Simulation summary

B₆Ba₇MnO₁₈ in R3̄ was studied in r²SCAN+U and HSE06, where its electronic permittivity equals 3.31, its ionic permittivity equals 8.84, its refractive index equals 1.82, its birefringence equals 0.032, its reflectance below the gap equals 0.085 and its electronic polarisability equals 48.4 Å³ per formula unit.

P-type transport in F₈SbY in P2₁/m was studied in HSE06 + spin-orbit coupling (remark: The holes are so heavy that they may hop rather than move in bands, which the calculation assumes), where its Seebeck coefficient at 300 K (doping 1e+18 per cm³) equals 792 μV/K, its Seebeck coefficient at 300 K (doping 1e+19 per cm³) equals 593 μV/K, its Seebeck coefficient at 300 K (doping 1e+20 per cm³) equals 395 μV/K and its Seebeck coefficient at 300 K (doping 1e+21 per cm³) equals 198 μV/K.

P-type transport in P₃Rb₂ in Fmmm was studied in HSE06 + spin-orbit coupling, where its highest power factor over relaxation time (300 K) equals 3.8 ×10¹⁰ W/(m K² s), its highest power factor over relaxation time (600 K) equals 10 ×10¹⁰ W/(m K² s) and its highest power factor over relaxation time (900 K) equals 16 ×10¹⁰ W/(m K² s).

Within r²SCAN+rVV10, Ba3GdInS6 in R-3c (at 600 K) is found to have a lattice thermal conductivity within one 100 nm grain (a) of 0.77 W/(m K), a lattice thermal conductivity within one 100 nm grain (b) of 0.77 W/(m K) and a lattice thermal conductivity within one 100 nm grain (c) of 1.1 W/(m K).

Within r²SCAN, Y3Pd2Si3 in Cmcm is found to have a mean linear thermal expansion at 300 K of 12.5 ppm/K, a mean linear thermal expansion from 300 to 1000 K of 12.9 ppm/K, a fully quasi harmonic thermal expansion at 300 K of 14.2 ppm/K, an electrons part of thermal expansion of -0.1 ppm/K, a mean Gruneisen parameter at 300 K of 1.90 and a thermal pressure at 300 K of 3.7 MPa/K.

In experiments on FeMoO4 (C2/m), the formation enthalpy is -1060 kJ/mol (298 K, Kubaschewski's thermochemical tables). beta-FeMoO4 in C2/m was studied in r²SCAN+U, where its formation energy equals -1.8 eV per atom.

PtSnF6 in C2/m was studied in r²SCAN+rVV10, where its rms displacement along one axis at 0 K (Pt) equals 0.034 Å, its rms displacement along one axis at 0 K (Sn) equals 0.037 Å and its rms displacement along one axis at 0 K (F) equals 0.068 Å.

Within HSE06 + spin-orbit coupling, electrons as charge carriers in KTl in P6₃/mmc is found to have a Seebeck coefficient at 900 K (doping 1e+18 per cm³) of -1 μV/K, a Seebeck coefficient at 900 K (doping 1e+19 per cm³) of -8 μV/K, a Seebeck coefficient at 900 K (doping 1e+20 per cm³) of -75 μV/K and a Seebeck coefficient at 900 K (doping 1e+21 per cm³) of -134 μV/K.